Compound	Space group	Case	Functional	Remark	Magnetic moment per atom [μ_B/atom]	experiment
orthorhombic V2Al5Ge5	#63	-	DFT (PBE)	-	0.00	-
VZrSe4	-	sheet, +3.6% biaxial strain in its plane	DFT-LDA	-	0.18	-
monoclinic Ba3Ti3O8	#12	-2% uniaxial strain along [100]	DFT (PBE)	-	0.14	-
tetragonal Fe2CoNi	#123	+1% biaxial strain in the (001) plane, other dimensions held	DFT (PBEsol)	-	1.68	-
FeBi2Se4	-	2D slab, +1.5% biaxial strain in its plane	WC	-	0.57	-
rhombohedral CoFe	#166	-1.5% uniaxial strain along [0001]	DFT (PBEsol)	-	2.01	unstrained CoFe (ordered CsCl type, Pm-3m): saturation moment per atom = 2.5 μB (298 K, atomically ordered, approximate value)
layered Li2MnO3	#12	+3% biaxial strain in the (001) plane, other dimensions held	DFT-LDA	-	0.00	-
rhombohedral CrTaC2	#166	spins alternating (11-20) planes	DFT (PBEsol)	-	0.00	-
monoclinic CrF2	#14	-1.2% biaxial strain in the (100) plane	r2SCAN+rVV10	-	1.33	-
trigonal SrMn2P2	#164	-	rev-vdW-DF2	-	0.70	-
trigonal Nb2MoWFe8	#156	on the lattice of Hf2MoWFe8	DFT (PBEsol)	doubtful	0.25	-
trigonal Hf3NbFe8	#156	-	DFT (PBEsol)	-	1.07	-
CeTe3	-	2D slab	DFT (PBEsol)	doubtful	0.18	-
SnVGe2	P-4m2	on the lattice of SnSiGe2	DFT-LDA	-	0.19	-
tetragonal HfVS4	#115	-	RPBE	-	0.17	-
monoclinic MgMnOSe	#6	-	DFT (PBEsol)	-	0.00	-
hexagonal GdFe4B	#191	-	PBE+U	-	0.09	-
BaNi2PAs	P4mm	+1.6% uniaxial strain along [110]	DFT (PBE)	-	0.08	-
cubic W6CoCu	#200	-	WC	-	0.16	-
orthorhombic Mn2FePtNi12	#47	+2% biaxial strain in the (010) plane, other dimensions held	DFT (PBEsol)	-	1.08	-
orthorhombic Cr2HfZrN4	#65	-1.5% biaxial strain in the (001) plane	DFT (PBE)	-	0.71	-
LiFeNbO4	Imma	+4.5% shear strain between [100] and [010]	DFT (PBE)	-	0.57	-
rhombohedral Y2Fe17C3	#166	-	r2SCAN meta-GGA	-	1.79	-
V2AlO4	I41/amd	-1% biaxial strain in the (001) plane	DFT (PBE)	-	0.00	-
Cr6Ni16Ge7	I-42m	-	DFT (PBE)	-	0.00	-
orthorhombic RuNbO4	#65	-	DFT-LDA	-	0.13	-
orthorhombic KEuPd5Cu5	#35	+0.75% biaxial strain in the (001) plane	RPBE+U	-	0.58	-
orthorhombic Mn3AuZn2	#65	-	r2SCAN meta-GGA	-	1.95	-
hexagonal NbVSe2Te2	#187	at 3 GPa	PW91	-	0.12	-
LiMnGeO4	P21/m	-	PBE+U	-	0.00	-
tetragonal MnCo	#123	on the lattice of MnPd	DFT (PBEsol)	-	0.56	-
hexagonal CrNiAs	#189	+6.75% shear strain between [11-20] and [1-100]	revPBE	-	1.05	CrNiAs (P-62m): net moment = 0.37 μB/atom (at 4.2 K, from magnetisation, by an Arrott plot, on a polycrystal)